Experimentally, undoped V2O5 (Pmmn) has an optical gap of 2.31 eV (powder, diffuse reflectance).
Q: What does HSE06 give for Li replacing vanadium in alpha-V₂O₅ in Pmmn, no. 59 (substitution level 1/8)?
A: The calculated maximum gap around the Fermi energy is 3.639 eV, the calculated energy gap between occupied and unoccupied states is 3.639 eV, the total magnetic moment per cell is 2 Bohr magnetons and the largest local magnetic moment (spin contribution) is 0.690 Bohr magnetons.

Q: What does vdW-DF-cx give for a (110)-oriented surface of Sc₅Ir₄In intermetallic in P4/mmm, no. 123 (8.8 Å thick film)?
A: The electron work function is 3.43 eV.

Task: estimate the r2SCAN result for a neutral Si-on-Sb antisite in Sc₅Si₂Sb in Fmmm, no. 69 (supercell size: 32 atoms).
Answer: average DOS within approximately ±0.4 eV of the Fermi level 1.099 states/eV per atom

Task: estimate the MACE-MPA-0 (machine-learned potential) result for Au3Te6Br2Cl in P1 (remark: doubtful: it includes the strain energy of another functional's geometry).
Answer: enthalpy of formation -0.28 eV per atom

Task: estimate the r2SCAN result for ordered Zr₀.₅Ti₀.₅V₂Ge₂ in P4/m, no. 83.
Answer: calculated energy gap 0.00 eV

Q: What does r2SCAN give for a (010)-oriented film of W₅Ag intermetallic (slab thickness ca. 14 Å, Miller indices {100} in the underlying cubic lattice, Ta substitution at the outermost W positions)?
A: The calculated energy gap is 0.00 eV.

Task: estimate the GFN1-xTB (tight binding) result for Sb replacing Nb (site 1 of 2) in ordered NbW₀.₅Mo₀.₅S₄ in Pm, no. 6 (substitution level 1/4) (remark: doubtful: it relaxed to a cell whose proportions differ from the given one's by over 8%).
Answer: average DOS within approximately ±0.4 eV of the Fermi level 0.584 states/eV per atom

Q: What does HSE06 give for a neutral missing vanadium atom in V₃Mo₅ intermetallic in Im3̄m, no. 229 (32-site supercell, μ_Mo at the Mo-rich limit) (remark: doubtful: it includes the strain energy of another functional's geometry)?
A: The defect formation energy is 4.15 eV.

Task: estimate the r2SCAN result for Ni replacing Al (next to 9 Al and 3 Mo) in MoAl₅ intermetallic in R3̄c, no. 167 (substitution level 1/40) (remark: doubtful).
Answer: energy of substitution -0.23 eV

Q: What does LDA give for TiNi4Al5 in P4/mmm?
A: The average DOS within approximately ±0.2 eV of the Fermi level is 0.497 states/eV per atom.

Experiment gives FeCr2Se4 (C2/m) an ordered moment of 3.4 μB (monoclinic, for Fe, neutron diffraction).
Q: What does PBEsol+SOC give for iron chromium selenide (FeCr₂Se₄) in C2/m, no. 12?
A: The average DOS within approximately ±0.2 eV of the Fermi level is 0.638 states/eV per atom, the largest local magnetic moment (spin contribution) is 2.784 Bohr magnetons and the maximum absolute site-resolved orbital moment m_orb is 0.016 Bohr magnetons.

Q: What does r2SCAN+D3(BJ) give for a (010)-oriented surface of ordered Cd₀.₅Zn₀.₅S in Pmc2₁, no. 26 (20.6 Å thick film)?
A: The valence band maximum below the vacuum level is 6.08 eV.

Q: What does r2SCAN give for Ru2Rh3Co5 in P3m1?
A: The enthalpy of formation is 0.07 eV per atom.

Task: estimate the mBEEF result for La replacing Ba in barium chromium sulfide (BaCrS₂) in P4/nmm, no. 129 (substitution level 1/8) (remark: doubtful).
Answer: total magnetic moment per cell 0.110 Bohr magnetons and largest local magnetic moment (spin contribution) 3.740 Bohr magnetons

Task: estimate the r2SCAN result for Bi replacing Hf in hafnium nickel silicide (HfNi₂Si₂) in I4/mmm, no. 139 (substitution level 1/5).
Answer: energy of substitution 4.73 eV

Q: What does r2SCAN give for a (101)-oriented surface of titanium vanadium germanide (Ti₄VGe₃) in I4/mcm, no. 140 (8.8 Å thick film)?
A: The calculated energy gap is 0.00 eV.

Task: estimate the HISS result for a neutral missing Cu atom in yttrium iridium copper phosphide (Y₂Ir₄CuP₃) in P4̄m2, no. 115 (supercell size: 40 atoms).
Answer: average DOS within approximately ±0.4 eV of the Fermi level 0.210 states/eV per atom

Task: estimate the HISS result for Y replacing U in lithium uranium nitride (LiUN₂) in I4₁/amd, no. 141 (with 12.5% yttrium).
Answer: total magnetic moment per cell 5 Bohr magnetons and largest local magnetic moment (spin contribution) 0.894 Bohr magnetons

Task: estimate the PBEsol result for AgPtCu₁₀ intermetallic in I4/mmm, no. 139.
Answer: incompressibility 171 GPa

Q: What does revTPSS give for a neutral Cu vacancy in CuO in P42/mmc (under +1.5% of biaxial strain in the (001) plane, 32-atom cell)?
A: The average DOS within approximately ±0.4 eV of the Fermi level is 0.510 states/eV per atom.

Task: estimate the r2SCAN+D3(BJ) result for ordered Hf₀.₅Ti₀.₅TaSe₄ in Cm, no. 8.
Answer: mean interlayer spacing ⟨d⟩ 6.195 Å

Task: estimate the WC result for Mg₃PtAu₂ intermetallic in P4/mmm, no. 123.
Answer: average DOS within approximately ±0.2 eV of the Fermi level 0.313 states/eV per atom

Task: estimate the r2SCAN result for Ta replacing Al in Pt₂CuAl intermetallic in P4/mmm, no. 123 (substitution level 1/8).
Answer: energy of substitution 0.91 eV

Q: What does HSE06 give for a (100)-oriented surface of Y₂Se₂Te in Immm, no. 71 (8.4 Å thick film)?
A: The surface energy γ is 0.78 J m⁻².

Task: estimate the r2SCAN+D3(BJ) result for a two-dimensional crystal of Hf₂TaSe₃Te₃ in Cm, no. 8 (1 ML).
Answer: electron work function 4.75 eV

Q: What does PBEsol give for the (100) surface of CsCu2Cl2I in P21/m (7.1 Å film)?
A: The calculated minimum direct band gap is 2.126 eV.

Q: What does PBEsol give for a neutral missing Hf atom (next to 8 Fe) in Hf₃Fe₂Ni intermetallic in P4/mmm, no. 123 (supercell size: 24 atoms)?
A: The average DOS within approximately ±0.4 eV of the Fermi level is 0.742 states/eV per atom.

Task: estimate the BEEF-vdW result for OsOCl₂ in Immm, no. 71.
Answer: average DOS within approximately ±0.2 eV of the Fermi level 0.227 states/eV per atom and Fermi velocity averaged over the Fermi surface 7.861 10⁵ m/s

Q: What does HSE06 give for magnesium cadmium mercury sulfide (MgCdHgS₃) in Imm2, no. 44?
A: The a-axis lattice constant is 4.131 Å, the length of lattice vector b is 4.132 Å, the cell parameter along the c axis is 17.34 Å, the theoretical density is 4.866 g/cm^3, the mean NN distance is 2.504 Å and the smallest interatomic separation is 2.458 Å.

Q: What does LDA give for Y replacing Sc in a sheet of scandium iodide (ScI₃) (substitution level 1/8) (remark: doubtful: it includes the strain energy of another functional's geometry)?
A: The energy of substitution is -0.53 eV.

Q: What does rMS-RPBEl give for a neutral Al-on-Ru antisite (next to 8 Al) in TiRu₃Al₂ intermetallic in P4/mmm, no. 123 (24-atom cell, chemical potentials of the pure elements) (remark: doubtful: it includes the strain energy of another functional's geometry)?
A: The defect formation energy is 0.18 eV.

Q: What does MACE-MPA-0 (machine-learned potential) give for a neutral missing O atom (site 7 of 9) in potassium tantalum niobium oxide (K₃TaNb₂O₉) in Pm, no. 6 (30-atom cell, chemical potentials of the pure elements)?
A: The defect formation energy is 4.71 eV.